Simulation summary

When SrGeF in R-3m is calculated with r2SCAN, the lowest optical phonon frequency at Γ (imaginary shown as negative) is 90.67 cm⁻¹.

When Co2Ni4AlGe5 in #139 is calculated with r2SCAN, the average volume per atom is 12 Å³ per atom.

We ran HSE06 on Mo in #229 and found that its average volume per atom is 15 Å³ per atom. Experimentally, Mo (Im-3m) has a volume of 15.57 Å³/atom (diffraction).

We ran PET-MAD-S 1.6 (machine-learned potential) on ZnTl2Cl2 in #139 (remark: doubtful: the cell is unstable against strain in DFT) and found that its C11 is 10.70 GPa, its C12 is 14.76 GPa, its C13 is 5.64 GPa, its C33 is 12.78 GPa and its C44 is -0.67 GPa.